Calculated properties

tungsten aluminum nitride (WAlN2) (P3m1) | r2SCAN+SOC | theoretical energy band gap 0.00 eV
wurtzite ZnS (P63mc), +0.8% uniaxial strain along [0001] | HSE06@PBE | theoretical energy band gap 3.43 eV [experimental value: unstrained ZnS (2H, P63mc): band gap = 3.91 eV (2 K, gap at Gamma)]
2H-SiGe, under biaxial strain of -2.4% in the (0001) plane, other dimensions fixed | HSE06@PBE | theoretical energy band gap 0.88 eV [experimental value: Si0.5Ge0.5 (alloy, amorphous): optical gap = 1.43 eV (film, hydrogenated a-Si,Ge:H, about 50 at.% Ge, magnetron sputtered, Tauc plot)]
zinc-blende CdSe (F-43m), (001) plane strained biaxially by -0.5% | HSEsol | theoretical energy band gap 1.44 eV [experimental value: unstrained CdSe (zincblende, F-43m): band gap = 1.7 eV (300 K)]
TiWIrCu (P4mm) | DFT-r2SCAN | theoretical energy band gap 0.00 eV
indium aluminum phosphide (InAlP2) (P-4m2), under biaxial strain of +2.4% in the (100) plane, other dimensions fixed | B3PW91 | theoretical energy band gap 2.51 eV [experimental value: Al0.5In0.5P (alloy, F-43m): smallest direct gap = 2.69 eV (film, 5 K)]
vacancy-ordered double perovskite Cs2HfI6 | DFT-PBE | theoretical energy band gap 2.23 eV
TiSi2C3 (I-4m2) | DFT-PBEsol | theoretical energy band gap 0.76 eV
W5Ti3 (R32), on the lattice of W5Mo3 | DFT-PBEsol | theoretical energy band gap 0.00 eV
marcasite FeS2 (Pnnm) | PBE0 | theoretical energy band gap 2.79 eV
corundum-type In2S3 | HSEsol | theoretical energy band gap 1.42 eV [experimental value: In2S3 (I41/amd): band gap = 2.1 eV]
intermetallic TiCu (P4/nmm), at the lattice parameters of TiAu | rev-vdW-DF2 | theoretical energy band gap 0.00 eV
magnesium oxide (MgO) (Fm-3m), (001) plane strained biaxially by -2.4% | HSE06@PBE | theoretical energy band gap 6.74 eV [experimental value: unstrained MgO (Fm-3m): band gap = 7.77 eV (reflectance)]
TaMoCAs (P3m1) | DFT-PBEsol | theoretical energy band gap 0.00 eV
BaAlGeH (P3m1), under an applied pressure of 4 GPa | DFT-HSE06 | theoretical energy band gap 1.20 eV
Ti (P6/mmm) | DFT-r2SCAN | theoretical energy band gap 0.00 eV [experimental value: Ti (hexagonal): band gap = 0 eV (a metal, no gap)]
antifluorite Li2Se, uniaxially strained by -0.8% along [001] | GW (G0W0@PBE) | theoretical energy band gap 4.35 eV
potassium cadmium antimonide (K4CdSb2) (R-3m), at the lattice parameters of K4CdAs2 | DFT-r2SCAN | theoretical energy band gap 1.43 eV
calcium aluminum selenide (CaAl2Se4) (I-4) | DFT-PBEsol | theoretical energy band gap 2.88 eV
ZnO (F-43m), -1.2% biaxial strain in the (001) plane | PBE+D3 | theoretical energy band gap 0.87 eV [experimental value: unstrained ZnO (zinc blende, F-43m): band gap = 3.27 eV]
Zn2SSe (P-4m2) | PBE0@PBE | theoretical energy band gap 3.51 eV
alpha-quartz SiO2 (P3_121) | DFT-PBEsol | theoretical energy band gap 5.70 eV [experimental value: band gap = 9.0 eV (quartz, approximate)]
layered α-LiAlO2 | GW (G0W0@PBE) | theoretical energy band gap 9.28 eV
lithium thallium selenide (LiTlSe2) (I-42d) | rSCAN | theoretical energy band gap 1.20 eV
antifluorite Rb2Se, under an applied pressure of 2 GPa | DFT-r2SCAN | theoretical energy band gap 2.39 eV
intermetallic Y4Cd3Hg (Im-3m) | DFT-PBEsol | theoretical energy band gap 0.00 eV
cubic BP, uniaxial [111] strain of +1%, laterally clamped | DFT-HSE06 | theoretical energy band gap 2.02 eV [experimental value: unstrained BP (F-43m): band gap = 2.0 eV (298 K)]
molybdenum tantalum carbide (MoTaC2) (P-3m1), at the lattice parameters of MoVC2 | DFT-r2SCAN | theoretical energy band gap 0.00 eV
zinc-blende AlAs (F-43m) | DFT-PBEsol | theoretical energy band gap 1.34 eV [experimental value: band gap = 2.16 eV (approximate)]
zinc-blende CdS, under an applied pressure of 2 GPa | DFT-HSE06 | theoretical energy band gap 1.93 eV [experimental value: CdS (zincblende, F-43m) at ambient pressure: band gap = 2.4 eV (300 K, direct)]
Ruddlesden-Popper Ba2ZrO4 (I4/mmm) | MS2 | theoretical energy band gap 3.38 eV
indium aluminum nitride (InAl2N3) (P3m1) | GW (G0W0@PBE) | theoretical energy band gap 2.22 eV